Simulation summary

Within PET-MAD-S 1.6 (machine-learned potential), ScAlN₂ (P4/mmm, #123) (-2.4% biaxial strain in the (001) plane) is found to have an atomic volume of 10 A^3/atom.
BaAlIn₃ (I4mm, #107) was studied in PBEsol, where its atomic volume equals 27 A^3/atom.
KF (potassium fluoride) (P6₃/mmc, #194) was studied in PBEsol, where its atomic volume equals 23 A^3/atom. Experiment gives KF (Fm-3m) a volume of 19.11 Å³/atom (diffraction).
Within optB88-vdW, CdZnHg2SeTe3 (Cm) is found to have an atomic volume of 34 A^3/atom.
L12 PtNi₃ (Pm3̄m, #221) (-1% biaxial strain in the (110) plane) was studied in r2SCAN, where its calculated density equals 13.10 g/cc, its average nearest-neighbor distance equals 2.536 angstrom, its smallest first-neighbour distance of platinum equals 2.536 angstrom, its longest Pt bond length in the first coordination shell equals 2.586 angstrom and its perpendicular strain ε⊥ along the (110) normal equals 0.946 %.
Within HSE06, Li3VSe2Te2 (Cmm2) (on the lattice of Li3NbSe2Te2) is found to have an average nearest-neighbor distance of 2.442 angstrom and a mean distance d_avg of the 4 nearest atoms from the V site of 2.381 angstrom.
Within r2SCAN, HfVS₂Se₂ (C2/m, #12) is found to have a magnetic moment per atom of 0.2 μB/atom.
Within optB88-vdW, BaZrAg (P4/nmm, #129) (remark: doubtful: it relaxed to a cell whose proportions differ from the given one's by over 8%) is found to have an atomic volume of 30 A^3/atom.
ZnAl₂SnBi₄ (I4̄2m, #121) was studied in PET-OMAD-S (machine-learned potential), where its atomic volume equals 33 A^3/atom.
Within r2SCAN, Pb₂SnSTe₂ (P3m1, #156) is found to have an atomic volume of 31 A^3/atom.
rutile-type zirconia (at 8 GPa) was studied in HSE06, where its calculated VBM–CBM gap equals 5.3 eV. When ZrO2 (P21/c) at ambient pressure is measured, the band gap is 5.5 eV.
Within r2SCAN, LiYSe₂ (P3m1, #156) is found to have a heat of formation of -2.0 eV atom⁻¹.
Within HSEsol, CuGa₄AlTe₈ (P4̄2m, #111) is found to have a calculated direct gap Eg,dir of 0.908 eV.
Within PBEsol, Rb₂TeO₃ (rubidium tellurite) (P321, #150) (remark: without LO-TO splitting) is found to have a maximum zone-center phonon frequency (no LO-TO splitting) of 745 cm-1.
CdZn₂S₃ (I4̄m2, #119) (+1.5% biaxial strain in the (001) plane) was studied in PET-MAD-S 1.6 (machine-learned potential), where its atomic volume equals 22 A^3/atom.
NiAg₂ (I4/mmm, #139) was studied in PBEsol, where its atomic volume equals 14 A^3/atom.
Within HSE06, Zr₃GaC (Pm3̄m, #221) is found to have an isotropic Poisson ratio (VRH) of 0.256, a longitudinal wave velocity of the polycrystalline aggregate of 6.338 km/s, a shear sound speed (polycrystalline) of 3.632 km/s and a Debye temperature from elastic constants of 458.1 K.
Within r²SCAN+D3(BJ)-ATM, Y5AlN6 (Cmmm) is found to have a heat of formation of -1.8 eV atom⁻¹.
MgAuPdZn (F4̄3m, #216) was studied in HSE06, where its calculated VBM–CBM gap equals 0.0 eV.
Within r²SCAN-L, TaMoIr₁₀ (C2/m, #12) is found to have an electronic density of states near the Fermi level (within about 0.4 eV) of 0.696 states/eV per atom.
K2CaCl4 (C2/m) (+2% biaxial strain in the (010) plane, other dimensions held) was studied in PBEsol (remark: without LO-TO splitting), where its maximum zone-center phonon frequency (no LO-TO splitting) equals 235 cm-1.
GeSi₃ (Pmma, #51) (+1% uniaxial strain along [100]) was studied in Tersoff (force field), where its atomic volume equals 21 A^3/atom.
ReB₂ (rhenium diboride) (R3̄m, #166) was studied in r2SCAN, where its lowest q = 0 optical phonon frequency ν_opt (minus sign if imaginary) equals 88.41 cm-1.
NbO₂At (Cmcm, #63) was studied in LDA, where its calculated VBM–CBM gap equals 0.0 eV.